Simulation summary

We ran DFT-r2SCAN on W5Si3 in P4/nmm and found that its bulk modulus K is 275 GPa.
We ran DFT-r2SCAN on epsilon-ZrH2 and found that its bulk modulus K is 138 GPa. As measured, it has a bulk modulus of 125 GPa.
When YCo in Pnma is calculated with DFT-r2SCAN, the bulk modulus K is 67 GPa.
We ran r²SCAN+rVV10 on Na2Ca2MgCo2Si2 in I4mm and found that its bulk modulus K is 25 GPa.
We ran r²SCAN+rVV10 on Li2Mg22N7F25 in Amm2 and found that its bulk modulus K is 112 GPa.
We ran DFT-r2SCAN on Li3Sn in Fm-3m and found that its bulk modulus K is 30 GPa.
When B2 FeSi is calculated with DFT-r2SCAN, the bulk modulus K is 273 GPa. In experiments on it, the bulk modulus is 225 GPa (powder, experimental equation of state to 67 GPa).
We ran DFT-r2SCAN on MnFeCo2 in P4/nmm and found that its bulk modulus K is 165 GPa.